1. NbO (space group P-6m2): MACE-MPA-0 (machine-learned potential) atomic volume 11 A^3/atom; vs experimental value: NbO (Pm-3m): volume 12.44 Å³/atom (diffraction)
2. RbKMgGeO4 (space group I-4): DFT-PBEsol atomic volume 16 A^3/atom
3. MoPt2-type WPt2: hybrid DFT (HSE06) atomic volume 15 A^3/atom
4. LuAl (space group Pm-3m), +1.6% strain applied along the [001] axis: r2SCAN+SOC atomic volume 21 A^3/atom
5. SrTiPt2Ga (space group I-4m2): DFT-PBEsol atomic volume 20 A^3/atom
6. TiNiIrSn (space group I-4m2): AM05 atomic volume 15 A^3/atom
7. PdRhIn2 (space group Fm-3m): BEEF-vdW atomic volume 18 A^3/atom
8. B2 TiRu (space group Pm-3m), -4.5% uniaxial strain along [111]: r2SCAN+SOC atomic volume 14 A^3/atom; vs experimental value: unstrained TiRu (Pm-3m): volume 14.42 Å³/atom (diffraction)
9. KRbLiVTe4 (space group I-4): DFT-PBEsol atomic volume 36 A^3/atom
10. Mg4CuZn (space group I422): DFT-PBEsol atomic volume 18 A^3/atom
11. ScCu4Al (space group F-43m): MS-B86bl atomic volume 14 A^3/atom
12. Li2Zn3Al (space group R-3m): vdW-DF2 atomic volume 18 A^3/atom
13. Co2AlNi2 (space group C2/m): SevenNet-0 (machine-learned potential) atomic volume 11 A^3/atom
14. AgAlC4P2N2 (space group Cmm2): PET-OMAD-S (machine-learned potential) atomic volume 27 A^3/atom
15. AgAlSeTe (space group I212121): PET-OMat-S (machine-learned potential) atomic volume 28 A^3/atom
16. ZnYScAl (space group F-43m): DFT (r2SCAN) atomic volume 21 A^3/atom
17. Th3Te3H3IBr2 (space group Cm): r2SCAN+D3(BJ) atomic volume 27 A^3/atom
18. Mo7Ir (space group I4/mmm): PET-OMat-S (machine-learned potential) atomic volume 16 A^3/atom
19. K3LuBrCl5 (space group P1): hybrid DFT (HSE06) atomic volume 34 A^3/atom
20. SbGa2Al3As6 (space group P3m1): HISS atomic volume 24 A^3/atom
21. InGa2SbAs2 (space group Cm): DFT (LDA) atomic volume 26 A^3/atom
22. CdZn2Se3 (space group P3m1), at 4.5 GPa: SCAN+rVV10 atomic volume 23 A^3/atom
23. wurtzite-derived Mg2SbN3 (space group Cmc21): DFT (r2SCAN) atomic volume 14 A^3/atom
24. CH3Cl (space group Cmc21), at 1.5 GPa: optB88-vdW atomic volume 10 A^3/atom